Simulation summary

- TaF4 in I4/mmm: rVV10 elastic stiffness constant C33 45.28 GPa, elastic stiffness constant C44 20.19 GPa, Poisson's ratio (Hill) 0.225
- tetragonal Ti₂IrPtNi₂Zn₂ in P-4m2: PET-OMat-S (machine-learned potential) (remark: without LO-TO splitting) highest-frequency Γ mode without LO–TO splitting 278 cm-1
- trigonal CoRuAl in P3m1: HSE06 (remark: doubtful) mean atomic volume 13.6 Å³/atom
- rhombohedral NiSe₂ (nickel diselenide) in R-3m, in the unit cell of NiS₂: PBEsol+DMFT maximum dynamically screened moment of a d shell in the paramagnetic state 0.105 Bohr magnetons, max. instantaneous d moment 1.080 Bohr magnetons, quasiparticle mass renormalisation 1.170
- monoclinic PbSn₂ZnSe₄ in P2/m: PET-OMat-S (machine-learned potential) Voigt–Reuss–Hill shear modulus 17.90 GPa, VRH-averaged elastic modulus E 47.95 GPa, Poisson's ratio (Hill) 0.340, longitudinal sound velocity v_l (polycrystalline) 3.367 km/s, polycrystalline transverse sound velocity 1.659 km/s, Debye temperature Θ_D from the average sound velocity 186.3 K
- SnPb3O6 in R3: HSE06 (remark: doubtful: it includes the strain energy of another functional's geometry) formation energy per atom -1.19 eV atom⁻¹
- tetragonal Nb₃Pd₂ in I4/mmm: PET-OMAD-S (machine-learned potential) lowest zone-center optical phonon frequency (negative if imaginary) 87.53 cm-1
- tetragonal ordered Cd₀.₅Hg₀.₅Se in P-4m2: PET-OMat-S (machine-learned potential) formation energy per atom -0.41 eV atom⁻¹
- orthorhombic Lu₂SSe₂ in Immm, +1% [001] uniaxial strain: r²SCAN maximum distance from Lu to its first-shell neighbors 2.794 Å, average lateral strain -0.146 %
- orthorhombic Nb₃WCN₂ in Imm2: PBEsol DOS within ~0.2 eV of E_F 0.364 states/eV per atom
- cubic Pt₇Pd in Fm-3m, (001)-plane biaxial strain: +2.25%: LDA DOS within ~0.2 eV of E_F 1.935 states/eV per atom
- tetragonal FeCo₂Ni in I4/mmm: EAM (force field) Voigt–Reuss–Hill shear modulus 56.18 GPa, VRH-averaged elastic modulus E 151.1 GPa, elastic stiffness constant C11 195.6 GPa, elastic stiffness constant C12 140.1 GPa, elastic stiffness constant C13 150.2 GPa, elastic stiffness constant C33 183.6 GPa
- orthorhombic CdNi₂ in Pnma: HSE12s (remark: doubtful: the cell isn't fully relaxed) theoretical VBM–CBM gap 0.00 eV
- cubic Na₂O (disodium oxide) in Fd-3m: PBEsol mean atomic volume 40.9 Å³/atom; vs lab value: Na2O (Fm-3m): volume = 14.25 Å³/atom (diffraction)
- hexagonal MgAuAs in P6₃/mmc: r²SCAN theoretical VBM–CBM gap 0.00 eV
- trigonal MgCu₅S₅Se in P3m1, (0001)-plane biaxial strain: -0.75%: MACE-MPA-0 (machine-learned potential) mean atomic volume 19.2 Å³/atom
- C9H3Cl2NO2S in C2/c, at 3 GPa: HSE06+D3 cell length a 17.25 Å, length of lattice vector b 5.589 Å, unit-cell parameter c 18.26 Å, calculated density 2.104 g/cm³, mean distance to the closest neighbouring atom 1.314 Å, shortest center-to-vertex distance in the C coordination polyhedron 1.072 Å; vs lab value: C9H3Cl2NO2S (C2/c): a = 18.03 Å (single crystal, 120 K, single-crystal X-ray diffraction, on the paper's own axes)
- trigonal La₂Cu₆Ga in P-3m1: r²SCAN mean atomic volume 17.3 Å³/atom
- rhombohedral TaV₂CrN₄ in R3m: PBEsol (remark: doubtful) magnetization M 0.11 μ_B/atom
- trigonal NbPtSe₂Te₂ in P-3m1: rVV10 lowest zone-center optical phonon frequency (negative if imaginary) 26.87 cm-1
- Ag2B2SSe3 in C2, C2 order with 33% unlike pairs: PET-OMat-S (machine-learned potential) B_0 76 GPa
- trigonal ZrMoSi₂C₄ in P3m1: MS-PBEl DOS within ~0.4 eV of E_F 0.307 states/eV per atom
- epsilon1-copper germanide: BEEF-vdW (remark: doubtful: it includes the strain energy of another functional's geometry) formation energy per atom 0.03 eV atom⁻¹
- trigonal ordered CuGa₀.₅Al₀.₅O₂ in P-3m1, (0001)-plane biaxial strain: +1.6%: LDA average electron effective mass 0.55 m_0
- tetragonal CaSbNO₂ in I4/mcm: WC formation energy per atom -1.37 eV atom⁻¹
- rhombohedral Fe₂Co₅ in R-3m: r2SCAN+rVV10 (remark: doubtful: it includes the strain energy of another functional's geometry) formation energy per atom 0.01 eV atom⁻¹
- monoclinic Bi₃As₅Te₆ in Pm: r²SCAN cell length a 7.222 Å, length of lattice vector b 4.184 Å, unit-cell parameter c 14.36 Å, calculated density 6.887 g/cm³, mean distance to the closest neighbouring atom 2.779 Å, ∠(a, c) of the conventional cell 100.9 °
- monoclinic Ti₂Al₂C₃ in C2/m, in the unit cell of Hf₂Al₂C₃: OFR2 DOS within ~0.2 eV of E_F 0.492 states/eV per atom
- trigonal Y₂Pt₄MgGa in P-3m1: PET-OMat-S (machine-learned potential) (remark: without LO-TO splitting) highest-frequency Γ mode without LO–TO splitting 297 cm-1
- tetragonal Y₄AlBi₅ in I4/m, in the unit cell of Y₄AlSb₅: BEEF-vdW DOS within ~0.2 eV of E_F 0.389 states/eV per atom
- triclinic Al₅GaN₅As in P1: HSE06 mean atomic volume 12.1 Å³/atom
- MnNbO3 in R-3: HSE06 magnetization M 0.80 μ_B/atom